orthorhombic Nb3WSi8(010) surface [#71] (slab thickness = 8.1 Å) was studied in PBE, where its calculated band gap E_g equals 0.00 eV.

Within MACE-MPA-0 (machine-learned potential), orthorhombic LiSi2N3 [#36] is found to have a formation energy per atom of -1.21 eV atom⁻¹.

A sheet of monoclinic BiSbSeTe2 [#6] (1-layer) was studied in LDA, where its cleavage energy equals 0.42 J m-2.

trigonal ScInAl2O6 [#164] was studied in SevenNet-l3i5 (machine-learned potential), where its elastic stiffness c44 equals 118.5 GPa.

A (11-20) film of Hf (about 10 Å thick, with Zr for the outermost Hf) was studied in PBE, where its mean NN distance equals 3.053 Å, its geometric thickness (center to center of the outermost atoms) equals 7.802 Å and its shortest interatomic distance between a substituted site and the remainder of the film equals 3.026 Å.

tetragonal HfSnSi2O8 [#119] was studied in PBEsol, where its a-axis length equals 6.552 Å and its unit-cell edge length c equals 6.012 Å.

2H-SiC(11-20) surface [#186] (H-capped slab of thickness 4.6 Å) was studied in PBEsol, where its valence band maximum below the vacuum level equals 5.48 eV.

A sheet of Ti4S4TeSe3 was studied in PBEsol (remark: doubtful), where its electron affinity χ equals 5.54 eV.

The neutral N vacancy (V(N)) (site 3 of 8) in monoclinic In3GaN4 [#6] (32-atom supercell, referenced to the pure elements) was studied in PBE, where its formation enthalpy equals 1.98 eV.

Within PET-OMAD-S (machine-learned potential), a sheet of Hf2Zr2Se3S5 is found to have an alloy formation energy referenced to the corresponding HfZrSe4 and HfZrS4 sheets of -0.222 meV/atom.

trigonal Ga2PAs(11-20) surface [#156] (slab thickness = 5.9 Å) was studied in PET-MAD-S 1.6 (machine-learned potential), where its surface energy per unit area equals 0.72 J m-2.

When BaSnO3 (Pm-3m) is measured, the longitudinal speed of sound is 6150 m/s (cubic, single crystal, 298 K, flux-grown), the transverse speed of sound is 3.814 km/s (polycrystal, 95% dense, ultrasonic pulse-echo) and the Debye temperature is 522 K (cubic, ceramic, from elastic constants, about 95% dense, ultrasonic pulse-echo). Within PBEsol, cubic BaSnO3 [#221] is found to have a v_L (polycrystal) of 6.250 km/s, a polycrystalline shear wave velocity of 3.673 km/s and a θ_D from the mean sound velocity of 502.5 K.

Within r²SCAN, trigonal ZrTa2C3 [#164] is found to have a V/N of 11.7 Å³ per atom.

A sheet of rhombohedral Y2Se3 [#166] (3-layer) was studied in r²SCAN, where its valence band maximum below the vacuum level equals 6.83 eV.

Within r²SCAN, SnSiGe2 [P-4m2] is found to have a calculated largest gap near E_F of 0.289 eV and a calculated HOMO-LUMO gap of 0.289 eV.

Within LDA, the (10-10) surface of NiAs-type SnCu [P63/mmc] (7.1 Å film) is found to have a WF of 4.47 eV.